Formula	Space group	System	Method	Remark	Result	measured
CH₄N₂Te	Pnma	-	rVV10	doubtful	hole mass (harmonic mean over directions) 1.617 m_e	-
C₁₂H₁₀Cl₂HgN₂O₄	P1̄	at 2 GPa	rVV10	doubtful	hole mass (harmonic mean over directions) 1.986 m_e	-
K₂SI₃Br₃	Fmm2	+2.4% biaxial strain in the (001) plane	r²SCAN	doubtful	hole mass (harmonic mean over directions) 0.840 m_e	-
ordered Sn₀.₅Si₀.₅O₂	P312	+1.5% biaxial strain in the (0001) plane	SCAN+rVV10	doubtful	hole mass (harmonic mean over directions) 4.275 m_e	-
Bi₄Sc₄Se₈TeS₃	Pm	on the lattice of Bi4As4Se8TeS3	r²SCAN+D3(BJ)	-	hole mass (harmonic mean over directions) 0.373 m_e	-
CdZnTe2	P-4m2	-	PBEsol+SOC	-	hole mass (harmonic mean over directions) 0.085 m_e	-
Ga₂AlP₃	Cm	at 1 GPa	PBEsol	-	hole mass (harmonic mean over directions) 0.310 m_e	-
GaAl₆NAs₆	Cm	-1.2% uniaxial strain along [100]	PBEsol	-	hole mass (harmonic mean over directions) 0.369 m_e; energy relative to the unstrained cell 0.630 meV/atom; uniaxial stress, positive in tension -0.800 GPa	-
Ag₄SiGeS₆	Cm	-	LDA	-	hole mass (harmonic mean over directions) 0.897 m_e	-
CaAg₂S₂	I4₁/amd	-	HLE17	-	hole mass (harmonic mean over directions) 1.541 m_e	-
ZrS₃ (zirconium trisulphide)	Cmcm	-	LDA	-	hole mass (harmonic mean over directions) 1.085 m_e	ZrS3 (P21/m): hole mass 0.49 m_e (along a, nano-ARPES)
MgCd2Zn2O5	P1	P1 order	PBEsol	doubtful	hole mass (harmonic mean over directions) 0.336 m_e	-
Mg4WTe3O16	C2	-	r²SCAN	doubtful	hole mass (harmonic mean over directions) 8.104 m_e	-
ordered W₀.₇₅Mo₀.₂₅S₂	Imm2	-1% biaxial strain in the (010) plane	GFN1-xTB (tight binding)	doubtful: it relaxed to a cell whose proportions differ from the given one's by over 8%	hole mass (harmonic mean over directions) 0.781 m_e; energy relative to the unstrained cell 2.443 meV/atom; mean in-plane stress, positive in tension -2.335 GPa	-
Cd₂Al₂SiGeO₈F₂	C2	-	rev-vdW-DF2+U	-	hole mass (harmonic mean over directions) 3.550 m_e	-
2H-strontium nickelate	-	-	HISS	doubtful	hole mass (harmonic mean over directions) 1.931 m_e	-
zinc blende cadmium monosulfide	F4̄3m	+2.25% shear strain between [110] and [001]	TASK	-	hole mass (harmonic mean over directions) 0.441 m_e	unstrained CdS (P63mc): hole mass 0.8 m_e (density-of-states)
RaSb2O6	P-31m	-	TASK	doubtful	hole mass (harmonic mean over directions) 2.559 m_e	-
C₁₀H₈BrN₃O₂	P2₁/m	+1% biaxial strain in the (001) plane	r²SCAN	doubtful: the k-points may have missed a band edge, or a crossing of bands	hole mass (harmonic mean over directions) 4.927 m_e	-
alpha-nickel(II) molybdate	-	+1.6% biaxial strain in the (100) plane	r²SCAN+rVV10	doubtful	hole mass (harmonic mean over directions) 3.773 m_e	-
elpasolite caesium silver bismuth chloride	-	-2.25% biaxial strain in the (001) plane, other dimensions held	GLLB-SC	-	hole mass (harmonic mean over directions) 0.450 m_e	-
C₆H₇NS₃	P2₁/m	-	SG4	doubtful	hole mass (harmonic mean over directions) 1.894 m_e	-
delafossite copper(I) gallium oxide	R3̄m	+1.5% uniaxial strain along [11-20]	AM05	doubtful	hole mass (harmonic mean over directions) 1.104 m_e	-
CClN	Imm2	-	r²SCAN+D4	-	hole mass (harmonic mean over directions) 1.584 m_e	-
C₁₈H₁₀Cl₂As₂	P2₁/c	-	HSE06+D3	doubtful	hole mass (harmonic mean over directions) 8.122 m_e	-
C14H18Br2At2N2	P-1	-	PBEsol	doubtful: the cell isn't fully relaxed	hole mass (harmonic mean over directions) 3.912 m_e	-
MgLi₂SiTe₄	I4̄2m	-	r²SCAN	-	hole mass (harmonic mean over directions) 0.989 m_e; shear modulus (Hill average) 12.29 GPa; Young's modulus (Hill average) 32.32 GPa; elastic constant C11 43.25 GPa; elastic constant C12 28.13 GPa	-
Pb2SnS3	Amm2	-0.5% uniaxial strain along [001]	rev-vdW-DF2	doubtful	hole mass (harmonic mean over directions) 0.382 m_e	-
PbHg2S3	P3m1	on the lattice of PbCd2S3	r²SCAN	doubtful	hole mass (harmonic mean over directions) 0.709 m_e	-
C₈H₁₀N₂	P2₁/c	at 6 GPa	r²SCAN	-	hole mass (harmonic mean over directions) 1.250 m_e	-
HgTl₂PbBr₄	C2/m	-1.5% biaxial strain in the (100) plane	PBEsol	-	hole mass (harmonic mean over directions) 0.417 m_e; energy relative to the unstrained cell 1.201 meV/atom; mean in-plane stress, positive in tension -0.384 GPa	-
Al₂SSe₂	Immm	-	r²SCAN	doubtful	hole mass (harmonic mean over directions) 0.501 m_e	-